{"formula": "GeSi7", "sg": "P-4m2", "xc": "r²SCAN", "a-axis lattice constant [Å]": 3.867, "cell parameter along the c axis [Å]": 10.91, "density [g/cm³]": 2.739, "average distance from each atom to its closest neighbor [Å]": 2.362, "minimum first-shell coordination distance d_min of Si [Å]": 2.356, "maximum distance from Si to its first-shell neighbors [Å]": 2.389}
{"formula": "tetragonal CoCu2Ba2O2S2", "sg": "I4/mmm, no. 139", "case": "under an applied pressure of 12 GPa", "experimental value": "CoCu2Ba2O2S2 (I4/mmm) at ambient pressure: a = 4.064, c = 18.887 Å (298 K, time-of-flight neutron powder diffraction)", "xc": "GGA-PBEsol", "a-axis lattice constant [Å]": 3.747, "cell parameter along the c axis [Å]": 18.81, "density [g/cm³]": 7.001, "average distance from each atom to its closest neighbor [Å]": 2.236, "minimum first-shell coordination distance d_min of O [Å]": 1.874, "maximum distance from O to its first-shell neighbors [Å]": 1.874}
{"formula": "tetragonal ZnCdTl2F6", "sg": "P4/mmm, no. 123", "case": "+1.2% (001) biaxial strain", "xc": "r²SCAN", "a-axis lattice constant [Å]": 4.351, "cell parameter along the c axis [Å]": 8.381, "density [g/cm³]": 7.331, "average distance from each atom to its closest neighbor [Å]": 2.254, "minimum first-shell coordination distance d_min of F [Å]": 1.928, "maximum distance from F to its first-shell neighbors [Å]": 2.176}
{"formula": "monoclinic SnLaN2I", "sg": "P21/m, no. 11", "case": "under an applied pressure of 2 GPa", "xc": "HSE", "a-axis lattice constant [Å]": 7.650, "cell parameter along the b axis [Å]": 4.265, "cell parameter along the c axis [Å]": 7.924, "density [g/cm³]": 5.908, "average distance from each atom to its closest neighbor [Å]": 2.300, "mean distance d_avg of the 4 nearest atoms from the Sn site [Å]": 2.102}